[HSE06] AgBF4 [Pnma]: calculated VBM–CBM gap = 5.4 eV
[r2SCAN+rVV10] sodium lead magnesium chloride (NaPbMgCl6) [P-31c]: magnitude of the Pb spin magnetic moment with spin-orbit coupling = 0.20 Bohr magnetons, total spin mag. moment incl. SO coupling = 1.00 μB per formula unit
[r2SCAN] RhPd6Ag [P4/mmm]: shear modulus of elasticity = 63.6 GPa, modulus of elasticity in tension = 170 GPa, Poisson's ratio ν = 0.34, calculated density = 11.7 g/cm³, B = 176 GPa, universal anisotropy = 0.69
[r2SCAN] thallium scandium fluoride (Tl3ScF6) [Fm-3m]: ∂Eg/∂p = -121 meV/GPa, calculated volume deformation potential of the band gap aV = 5.10 eV, calculated direct-gap volume deformation potential aV = 4.48 eV, B = 42.0 GPa
[r2SCAN] strontium platinum copper phosphide (Sr2Pt4CuP3) [P-4m2]: bare Drude plasma energy = 4.19 eV, minimum principal-axis bare plasma energy ħω_p,min = 3.01 eV, lowest plasmon energy = 14.93 eV, solar energy absorption of an opaque layer = 49 %, visible light transmittance of a 10 nm film = 33 %, energy width ΔE of the hyperbolic window = 0.00 eV
[r2SCAN] FrBO2 [R-3c]: average net Bader charge per Fr atom = 0.89 e, average net Bader charge per B atom = 2.40 e, average net Bader charge per O atom = -1.64 e
[r2SCAN] scandium manganese silicide (ScMn2Si2) [I4/mmm]: calculated VBM–CBM gap = 0.0 eV
[r2SCAN] L12 LaSn3 [Pm-3m]: bulk elastic modulus = 59 GPa; vs experiment: bulk modulus 51.5 GPa (295 K, from elastic constants of the neutron phonon dispersion)
[r2SCAN] Ho [R-3m] (remark: metallic, and in good metals electrons carry most of the heat): Pugh's ratio B/G = 1.45, longitudinal wave velocity = 3.07 km/s, shear wave velocity = 1.84 km/s, average speed of sound = 2.03 km/s, ΘD = 192 K, minimum lattice thermal conductivity = 0.38 W m-1 K-1; vs experiment: Ho (P63/mmc): longitudinal speed of sound 3.04 km/s (298 K), transverse speed of sound 1740 m/s; Ho (hexagonal close-packed, P63/mmc): Debye temperature 161 K
[r2SCAN+U] magnesium iron titanium oxide (MgFeTi4O10) [Amm2]: mh* (∥ c) = 43 m_0
[r2SCAN+rVV10] strontium magnesium nitride (SrMgN) [Cmcm]: visible light transmittance of a 10 nm film = 80 %, energy width ΔE of the hyperbolic window = 0.85 eV, average interband ε₂ between 800 and 2500 nm = 4.6
[r2SCAN] intermetallic Ca2CuAu3Ga4 [P-4m2]: magnitude of e²qQ/h at the Cu site = 5.52 MHz, Cu NQR frequency ν_NQR (highest line) = 2.76 MHz
[r2SCAN] Nb3V3Pt2 [R32]: maximum ρλ over the transport axes = 18.8 ×10⁻¹⁶ Ω m², transport spin polarization = -3 %
[r2SCAN+U shifted to the HSE06 gap] calcium zirconium molybdenum oxide (Ca2ZrMoO6) [P-1]: refractive index in the long-wavelength limit = 2.18, ε_inf = 4.77, optical constant n at 589 nm = 2.27, long-wavelength birefringence = 0.072, birefringence at a wavelength of 589 nm = 0.089, direct absorption onset at α = 1 μm⁻¹ = 3.27 eV
[r2SCAN] olivine Mn2GeS4: germanium electric field gradient (Vzz) = -2.14 ×10²¹ V/m², asymmetry parameter of the electric field gradient at Ge = 0.51, magnitude of e²qQ/h at the Ge site = 10.2 MHz, Ge NQR frequency ν_NQR (highest line) = 1.66 MHz
[r2SCAN] erbium nickel germanide (ErNi2Ge2) [I4/mmm]: average volume per atom = 16 Å³/atom